When Sc4GaN5 (I4/m) is calculated with r2SCAN meta-GGA, the bulk modulus is 213 GPa.
We ran r2SCAN meta-GGA on KCdAs (Pnma) and found that its bulk modulus is 39 GPa.
When Cr2O(PO4) (C2/c) is calculated with r²SCAN+U, the bulk modulus is 162 GPa.
We ran r²SCAN+U on KCuMnF6 (P42/mmc) and found that its bulk modulus is 64 GPa.
We ran r2SCAN meta-GGA on NbMn3Al9 (P63/mmc) and found that its bulk modulus is 104 GPa.
When rock salt ScN is calculated with r2SCAN meta-GGA, the bulk modulus is 213 GPa. Experiment gives it a bulk modulus of 221 GPa (powder, synchrotron XRD in a diamond anvil cell to 53.9 GPa).
We ran r2SCAN meta-GGA on GaAlN2 (P3m1) and found that its bulk modulus is 204 GPa.
When Fe3Co3Ir2 (Amm2) is calculated with r2SCAN meta-GGA, the bulk modulus is 215 GPa.
We ran r2SCAN meta-GGA on MnAl8B18 (R-3m) and found that its bulk modulus is 191 GPa.
We ran r2SCAN meta-GGA on Fe2Pd3Ge3 (P63/mcm) and found that its bulk modulus is 134 GPa.
We ran r2SCAN meta-GGA on Co4Zn5 (I4/mmm) and found that its bulk modulus is 135 GPa.
When Ag2SeO3 (P21/c) is calculated with r²SCAN+rVV10, the bulk modulus is 58 GPa.
When LiBe4N3 (R-3m) is calculated with r2SCAN meta-GGA, the bulk modulus is 165 GPa.
When Ni3Cu (P63/mmc) is calculated with r2SCAN meta-GGA, the bulk modulus is 205 GPa.
When TlCd3O(OH)4F3 (P1) is calculated with r²SCAN+rVV10, the bulk modulus is 95 GPa.
When Zn3Al2SiO8 (C2/m) is calculated with r2SCAN meta-GGA, the bulk modulus is 201 GPa.
We ran r2SCAN meta-GGA on Fe2AlB2 (Cmmm) and found that its bulk modulus is 231 GPa. Measurements on Fe2AlB2 (Cmmm) find a bulk modulus of 162.4 GPa (298 K, mechanical resonance).
When Li2CuFeRh4O9 (R3m) is calculated with r²SCAN+U, the bulk modulus is 160 GPa.
We ran r2SCAN meta-GGA on Fe2Co4AlGe (R-3m) and found that its bulk modulus is 209 GPa.
We ran r2SCAN meta-GGA on alpha-NaAlH4 and found that its bulk modulus is 21 GPa.
When LiFe2Ge (Pmmn) is calculated with r2SCAN meta-GGA, the bulk modulus is 92 GPa.
We ran r2SCAN meta-GGA on SrCoN (I4/mmm) and found that its bulk modulus is 69 GPa.
We ran r2SCAN meta-GGA on Mn2CuGa (P4/mmm) and found that its bulk modulus is 95 GPa.
When Nb3GaC (Cmcm) is calculated with r2SCAN meta-GGA, the bulk modulus is 209 GPa.